DFT results

| Crystal | Symmetry | System | Theory | Remark | Result | expt. |
|---|---|---|---|---|---|---|
| Fe3Co4Al | R-3m, rhombohedral | - | r²SCAN | - | enthalpy of formation -0.31 eV/atom | - |
| Ti3VFe4Sb4 | I-42m, tetragonal | - | r²SCAN | - | shear modulus 63 GPa; E-modulus 156 GPa | - |
| Sr9Ni2Pd19 | P-3m1, trigonal | - | r²SCAN | - | bulk modulus K 93 GPa | - |
| Ta3Co5B2 | P4/mbm, tetragonal | - | r²SCAN | - | magnetic moment 0.00 μB/atom | - |
| BaYGe2 | Cmcm, orthorhombic | - | r²SCAN | - | site magnetic moment (max.) 0.09 Bohr magnetons; saturation magnetization 0.00 T; magnitude of the spin polarization at the Fermi level 0.00 % | - |
| Sr2Zn2TiN4 | C2/m | - | r²SCAN | - | atomic volume 14.8 Å3/atom | - |
| ScSb3Te6 | C2/m | - | r2SCAN+rVV10 | - | enthalpy of formation -0.45 eV/atom | - |
| PdAs2S4 | P2_1/c, monoclinic | - | r2SCAN+rVV10 | - | calculated bandgap 0.91 eV | - |
| Fe2VS4 | P-3m1, trigonal | - | r²SCAN | - | magnetic moment 0.00 μB/atom | - |
| LiVMo2N4 | Pnnm | - | r²SCAN | - | magnetic moment 0.00 μB/atom | - |
| Nb9VO25 | P-1, triclinic | - | r2SCAN+rVV10 | - | D_calc 5.21 g cm⁻³; energy relative to the most stable decomposition products 12 meV/atom; atomization energy per atom 6.77 eV/atom | - |
| HfMnSn2 | P21 | - | r²SCAN | - | site magnetic moment (max.) 3.96 Bohr magnetons; saturation magnetization 0.00 T; magnitude of the spin polarization at the Fermi level 0.00 %; ferromagnetic stabilization energy relative to the lowest competing magnetic order -123 meV per magnetic atom | - |
| BaMgS2 | I-42d, tetragonal | - | r2SCANh | - | atomic volume 26.9 Å3/atom | - |
| LiScO2 | I41/amd | - | AFQMC on cohesion (against r2SCAN) | - | AFQMC correction to the cohesive energy -0.04 eV/atom | - |
| NaLi4Sc6Cr3O6(CO3)10 | P-1, triclinic | - | r²SCAN | - | bulk modulus K 70 GPa | - |
| LaPd2Al3 | P6/mmm, hexagonal | - | r²SCAN | - | atomic volume 18.6 Å3/atom | volume 18.51 Å³/atom (diffraction) |
| GaTiO3 | P-31m | no spin | r2SCAN+U | - | enthalpy of formation -2.68 eV/atom | - |
| Y2ZnGeO6 | P2_1/c, monoclinic | - | r²SCAN | - | enthalpy of formation -2.80 eV/atom | - |
| SiS | Pmna, orthorhombic | - | r2SCAN+rVV10 | - | D_calc 2.22 g cm⁻³; energy relative to the most stable decomposition products 92 meV/atom; atomization energy per atom 4.42 eV/atom | SiS (phase not stated): density 1.85 g/cm³ |
| AlTa3N6 | Pnma, orthorhombic | - | r²SCAN | - | magnetic moment 0.00 μB/atom | - |
| Na2Sn2Se3 | Cc | (20-1) surface | r2SCAN+rVV10 | perhaps lowered by a distortion | γ_surf 0.40 J m⁻² | - |
| Ge5C2F2 | P-1, triclinic | - | r2SCAN+rVV10 | - | atomic volume 17.8 Å3/atom | - |
| Cs2NiAs2 | Cmcm, orthorhombic | (010) facet, spin-unpolarized | r²SCAN | - | VBM depth below vacuum 1.34 eV | - |
| MgAl2B28 | P1, triclinic | - | r²SCAN | - | atomic volume 7.8 Å3/atom | - |